Computed values

r2SCAN+rVV10 run on orthorhombic BiIS (space group No. 62) finished: computed band gap = 2.0 eV; vs experiment: band gap 1.5 eV (powder, room-temperature diffuse reflectance)
r2SCAN+rVV10 run on hexagonal Li2S2 (space group No. 194) finished: computed band gap = 1.3 eV
HSE06 hybrid DFT run on Ce(HPO3)2 (space group P-3m1) finished: computed band gap = 3.2 eV
HSE06 hybrid DFT run on tetragonal As2Ba4O6Zn5 (space group No. 139) finished: computed band gap = 0.0 eV
HSE06 hybrid DFT run on trigonal Mg5N3O3Ta (space group No. 157) finished: computed band gap = 4.0 eV
HSE06 hybrid DFT run on rhombohedral AuLiNb2O6 (space group No. 146) finished: computed band gap = 2.9 eV
DFT (PBE) run on SrPt3As (space group P4mm) finished: computed band gap = 0.0 eV
HSE06 hybrid DFT run on cubic Cs2F6GaTl (space group No. 225) finished: computed band gap = 6.2 eV
HSE06 hybrid DFT run on orthorhombic Bi2Li3Y (space group No. 31) finished: computed band gap = 0.9 eV
r2SCAN+rVV10 run on monoclinic Br2CaP2 (space group No. 4) finished: computed band gap = 1.1 eV
HSE06 hybrid DFT run on half-Heusler BiCoZr finished: computed band gap = 1.3 eV
HSE06 hybrid DFT run on Li8SnO6 (space group R-3) finished: computed band gap = 6.0 eV
HSE06 hybrid DFT run on orthorhombic ClISn (space group No. 74) finished: computed band gap = 1.6 eV
HSE06 hybrid DFT run on gamma-KNO3 finished: computed band gap = 5.1 eV
DD-r2SCANH run on LBO (B3LiO5) finished: computed band gap = 10.8 eV; vs experiment: band gap 7.75 eV (298 K, direct)
DFT (PBEsol) run on tetragonal CaRa2Sr (space group No. 123) finished: computed band gap = 0.0 eV
HSE06 hybrid DFT run on monoclinic I3Rh (space group No. 12) finished: computed band gap = 1.9 eV; vs experiment: optical gap 1.2 eV (powder)
HSE06+D3 run on rhombohedral Li2Se3Zn2 (space group No. 166) finished: computed band gap = 2.5 eV
HSE06 hybrid DFT run on orthorhombic AgK2NbO4 (space group No. 38) finished: computed band gap = 3.3 eV
r2SCAN meta-GGA run on ε-Cu3Sb finished: computed band gap = 0.0 eV
rev-vdW-DF2 run on orthorhombic IOTi (space group No. 59) finished: computed band gap = 0.0 eV
DD-r2SCANH with spin-orbit coupling run on petedunnite (CaO6Si2Zn) (space group No. 15) finished: computed band gap = 8.1 eV
HSE06 hybrid DFT run on orthorhombic NbO5V (space group No. 33) finished: computed band gap = 3.4 eV
HSE06 hybrid DFT run on cubic Ba2CaO6W (space group No. 225) finished: computed band gap = 4.3 eV; vs experiment: Ba2CaO6W (I4/m): band gap 3.6 eV (powder, diffuse reflectance)
HSE06 hybrid DFT run on CsMnSb (space group P4/nmm) finished: computed band gap = 1.4 eV
GW (G₀W₀@r2SCAN) run on LiNbRhAl (space group F-43m), start: r²SCAN finished: computed band gap = 0.4 eV
r2SCAN meta-GGA run on tetragonal CdMgRh (space group No. 107) finished: computed band gap = 0.0 eV
HSE06 hybrid DFT run on BeWO4 (space group I41/amd) finished: computed band gap = 3.6 eV
G0W0 with spin-orbit coupling run on CdBrF (space group P4/nmm) finished: computed band gap = 3.8 eV
DD-RSH-CAM with spin-orbit coupling run on orthorhombic BaGa2Se4 (space group No. 66) finished: computed band gap = 3.3 eV
r2SCAN meta-GGA run on rhombohedral LaLiO6Ti2 (space group No. 146) finished: computed band gap = 3.1 eV
HSE06 hybrid DFT run on orthorhombic Cl5InSn2 (space group No. 41) finished: computed band gap = 3.4 eV